Computed values

Compound & Symmetry & Method & Remark & Formation energy per atom [eV per atom] & measured \\
\hline
B4 Ir6 La1 Lu1 & P6/mmm & SCAN & doubtful: it includes the strain energy of another functional's geometry & -0.72 & - \\
Ta3 W5 & Pmmm & DFT (LDA) & - & -0.10 & - \\
InBiO2 & P63/mmc & SevenNet-l3i5 (machine-learned potential) & - & -0.87 & - \\
HfZr2N3 & P21/m & PET-MAD-S 1.6 (machine-learned potential) & - & -1.96 & - \\
TaHf2C3 & Immm & WC & doubtful: it includes the strain energy of another functional's geometry & -0.93 & - \\
Cd1 Mg1 O4 Zn2 & Pm & DFT-r2SCAN & doubtful: it includes the strain energy of another functional's geometry & -1.82 & - \\
MoHfCN & I-4m2 & rev-vdW-DF2 & doubtful: it includes the strain energy of another functional's geometry & -0.88 & - \\
Ti3SiO8 & Cmmm & DFT-PBE & - & -2.89 & - \\
Cu1 Ir2 & P4/mmm & DFT-r2SCAN & doubtful: it includes the strain energy of another functional's geometry & 0.86 & - \\
scandium orthotantalate & Cmmm & SevenNet-0 (machine-learned potential) & - & -3.20 & - \\
MgCNi3 & Pm-3m & DFT-PBEsol & - & -0.17 & - \\
Ge1 Hf2 O8 Zr1 & Pmm2 & DFT-PBEsol & doubtful: it includes the strain energy of another functional's geometry & -3.00 & - \\
BiGaSb2Te6 & R3m & vdW-DF-cx & doubtful: it includes the strain energy of another functional's geometry & -0.14 & - \\
Co1 Cu2 Ni1 & P3m1 & rSCAN & doubtful: it includes the strain energy of another functional's geometry & 0.06 & - \\
spinel trisilicon tetranitride & - & WC & - & -1.31 & formation enthalpy -776 kJ/mol (powder, oxide melt drop solution calorimetry) \\
Au1 Ga1 Te2 & P4/nmm & PBE+D3(BJ) & - & -0.17 & - \\
MgLaLuSe4 & I4mm & MACE-MPA-0 (machine-learned potential) & - & -1.40 & - \\
Bi1 Sb3 Te6 & R3m & r2SCAN+rVV10 & doubtful: it includes the strain energy of another functional's geometry & -0.16 & - \\
N2 Sc1 Y1 & C2/m & rev-vdW-DF2 & doubtful: it includes the strain energy of another functional's geometry & -1.98 & - \\
Al1 N8 Sc7 & C2/m & r2SCAN+rVV10 & doubtful: it includes the strain energy of another functional's geometry & -2.13 & - \\
Hf2 O8 Si1 Zr1 & Imm2 & DFT-PBE & doubtful: it includes the strain energy of another functional's geometry & -3.15 & - \\
Ge1 Sb2 Se4 & I4̄m2 & rVV10 & - & -0.15 & - \\
KYNiO3 & Imm2 & DFT-r2SCAN & - & -2.18 & - \\
Al3 As1 P2 & P3m1 & DFT-PBEsol & - & -0.52 & - \\
CuAu-ordered GaAlN₂ & - & DFT-r2SCAN & - & -1.17 & - \\
AlInN2 & P-6m2 & PET-MAD-S 1.6 (machine-learned potential) & doubtful: it includes the strain energy of another functional's geometry & -0.06 & - \\
Al1 Cu1 La2 & P4/mmm & PET-OMAD-S (machine-learned potential) & doubtful: it relaxed to a cell whose proportions differ from the given one's by over 8% & -0.31 & - \\
Al4 As1 Sb3 & P4̄3m & MACE-MPA-0+D3(BJ) (machine-learned potential) & - & -0.15 & - \\
In2AlGaS6 & R3 & MACE-MPA-0 (machine-learned potential) & - & -0.61 & - \\
Ba1 Ca1 O6 Ti2 & Pmm2 & DFT-PBEsol & doubtful: it includes the strain energy of another functional's geometry & -3.17 & - \\
Ga1 Te4 V1 & P6̄m2 & PBE+D3(BJ) & - & -0.08 & - \\
B20 RuGe & - & DFT-PBE & doubtful: it includes the strain energy of another functional's geometry & -0.26 & - \\